Compound, Symmetry, System, measured, Theory, Result
TiW₃C₂, P6₃/mmc, -, -, DFT (PBE), calculated bandgap 0.00 eV
27R-SiC, R3m, -, "SiC (alpha, wurtzite, P63mc): electron mass = 0.6 m_e (300 K)", GFN1-xTB (tight binding), CBM effective mass 0.57 mₑ
ZrSiC₂, P3m1, -, -, rev-vdW-DF2, calculated bandgap 1.09 eV
ordered In₀.₆₂₅Al₀.₃₇₅P₀.₈₇₅As₀.₁₂₅, Cm, +1.5% biaxial strain in the (001) plane, -, DFT (PBEsol), cell volume per atom 24.0 Å³ per atom
KNbO3, Amm2, -, -, DFT (PBE), ΔE relative to Pm3̄m -17.43 meV/atom
Ba₂TiSnO₆, P4/mmm, "+2% biaxial strain in the (110) plane, other dimensions held", -, r2SCAN meta-GGA, mean nearest-neighbour (NN) spacing 2.202 Å; d_min(Ti–first shell) 1.977 Å; longest Ti–X distance (X = first-shell neighbor) 2.080 Å
RbV3TaO9, Pmn21, -, -, r2SCAN meta-GGA, maximum atom-resolved spin moment 1.100 μB
ordered MoS₁.₅Te₀.₅, -, "2D sheet, +3% biaxial strain in its plane", -, GLLB-SC, directional harmonic mean hole mass ⟨1/mh*⟩⁻¹ 1.832 mₑ
HfZrTi2Si4, Pm, +0.5% biaxial strain in the (001) plane, -, DFT (PBEsol), electronic density of states near the Fermi level (within about 0.2 eV) 0.296 states/eV per atom
Ta₂MoIn, Fm3̄m, -, -, PET-OMat-S (machine-learned potential), formation energy from the elements 0.25 eV per atom
ordered Hg₀.₅Cd₀.₅Se₀.₅Te₀.₅, R3m, -, -, SCAN, electronic density of states near the Fermi level (within about 0.2 eV) 0.481 states/eV per atom; ⟨vF⟩ 5.290 10⁵ m/s
Cr₃Ga, Pm3̄n, -, "formation enthalpy = -47.2 kJ/mol (powder, 298 K, direct synthesis calorimetry)", DFT (PBEsol), formation energy from the elements -0.08 eV per atom